Task: estimate the r2SCAN+rVV10 result for a (11-20)-oriented trigonal AlGaN2 surface in P3m1 (film 9.5 angstroms in thickness).
Answer: calculated smallest valence-to-conduction band gap at the same k-point 2.607 eV

Task: estimate the MACE-MPA-0+D3(BJ) (machine-learned potential) result for an isolated sheet of delta-gallium(II) selenide (3-layer-thick film).
Answer: energy of cleavage 0.34 J/m^2

Q: What does PET-MAD-S 1.6 (machine-learned potential) give for orthorhombic Al4Cu in Immm?
A: The enthalpy of formation is -0.04 eV atom⁻¹.

Task: estimate the PBE result for Sr substituting for K in orthorhombic AgKO2 in Cmcm (25% Sr doping).
Answer: calculated widest band gap in the vicinity of the Fermi level 1.036 eV and calculated electronic gap between occupied and empty levels 0.000 eV

Task: estimate the r²SCAN result for Ge substituting for Al in trigonal AlGaIn2P4 in P3m1 (1 in every 4 substituted) (remark: doubtful: the moment doesn't fit the electron count, so bands are partly filled on this k-mesh).
Answer: calculated electronic gap between occupied and empty levels 0.000 eV

Task: estimate the r2SCAN+rVV10 result for C substituting for N (next to 1 In and 5 Sc) in tetragonal InSc3N4 in P4/mmm (1 in every 16 substituted) (remark: doubtful: the moment doesn't fit the electron count, so bands are partly filled on this k-mesh).
Answer: total spin moment per cell 0.738 μB and largest local magnetic moment (spin contribution) 0.236 μB

Task: estimate the WC result for the (11-20) surface of LuScSbBi in R3m (6.4 Å film).
Answer: specific surface energy 1.24 J/m^2

Q: What does PBE give for a neutral O interstitial in ilmenite-type NaNbO3 in R-3 (40-atom cell, from the pure elements) (remark: doubtful: it includes the strain energy of another functional's geometry)?
A: The defect formation energy is 1.04 eV.

Q: What does PBEsol give for a (0001)-oriented rhombohedral elemental bismuth surface (film 15.5 angstroms in thickness) (remark: doubtful)?
A: The E_vac − E_F is 4.14 eV.
When Bi (R-3m) is measured, the work function is 4.32 eV (mean of literature values).

Task: estimate the PBE+D3(BJ) result for the (010) surface of Ag3O4 in P21/c (13.8 Å film).
Answer: density of electronic states g(E) within roughly 0.2 eV on either side of the Fermi level 0.579 states/eV per atom

Q: What does PBE give for a (11-20)-oriented rhombohedral ZnCdO2 surface in R3m (film 3.4 angstroms in thickness)?
A: The EA is 4.01 eV.

Q: What does PBE+D3 give for a (10-10)-oriented wurtzite indium(III) phosphide surface in P6_3mc (film 3.6 angstroms in thickness)?
A: The calculated smallest valence-to-conduction band gap at the same k-point is 1.718 eV.
Experimentally, InP (P63mc) has a band gap of 1.42 eV (nanostructure, 300 K, photoluminescence).

Task: estimate the PBE+D3(BJ) result for a neutral Si monovacancy in orthorhombic silicon(IV) selenide (36-atom host supercell).
Answer: average outward relaxation of the first-neighbor shell around the defect -0.396 angstrom and maximum change in position of a host atom 0.746 angstrom

Q: What does PBEsol give for a (100)-oriented film of MoNb (thickness ~8 Å, Re replacing the outermost Mo atoms) (remark: doubtful)?
A: The density of electronic states g(E) within roughly 0.2 eV on either side of the Fermi level is 0.968 states/eV per atom.

Task: estimate the PBE result for Si substituting for As (site 2 of 6) in monoclinic Al5GaAs6 in Cm (1 in every 18 substituted) (remark: doubtful).
Answer: total spin moment per cell 0.040 μB and largest local magnetic moment (spin contribution) 0.004 μB

Task: estimate the PBE result for SrPdPtAs2 in P4/nmm.
Answer: density of electronic states g(E) within roughly 0.2 eV on either side of the Fermi level 0.558 states/eV per atom

Task: estimate the PET-OMAD-S (machine-learned potential) result for a (10-10)-oriented hexagonal mercuric sulfide surface in P6_3mc (film 11.0 angstroms in thickness).
Answer: specific surface energy 0.24 J/m^2

Task: estimate the revPBE+D3 result for monoclinic HgCdMg2I8 in Pm.
Answer: conduction-band effective mass 0.41 m₀

Task: estimate the SevenNet-0 (machine-learned potential) result for a neutral Cd-on-Zn antisite (site 1 of 2) in Mg2CdZn2O5 in R3m (30-atom cell, from the pure elements).
Answer: defect formation energy 0.99 eV

Q: What does LDA give for orthorhombic In2Pt10AsP in Pmmm?
A: The enthalpy of formation is -0.41 eV atom⁻¹.

Q: What does PBE give for a neutral Na vacancy in rock-salt NaBr in Fm-3m (32-atom cell)?
A: The average outward relaxation of the first-neighbor shell around the defect is 0.090 angstrom and the maximum change in position of a host atom is 0.106 angstrom.

Q: What does PBE give for a (0001)-oriented film of Co2Fe3 (~8 Å thick ({111} of the parent cubic lattice), outermost Co replaced by Pd)?
A: The ⟨d_NN⟩ is 2.439 angstrom, the height difference Δz between the highest and lowest atoms is 7.570 angstrom and the nearest-neighbor distance between a substituted site and the rest of the film is 2.505 angstrom.

Q: What does PBEsol give for a (010)-oriented orthorhombic MoTi3N2 surface in Imm2 (film 6.2 angstroms in thickness)?
A: The E_vac − E_F is 3.60 eV.

Q: What does MACE-MPA-0 (machine-learned potential) give for a neutral Zr monovacancy in monoclinic Ti3Zr2N5 in C2/m (pure-element reservoirs, 30-atom supercell)?
A: The defect formation energy is 2.82 eV.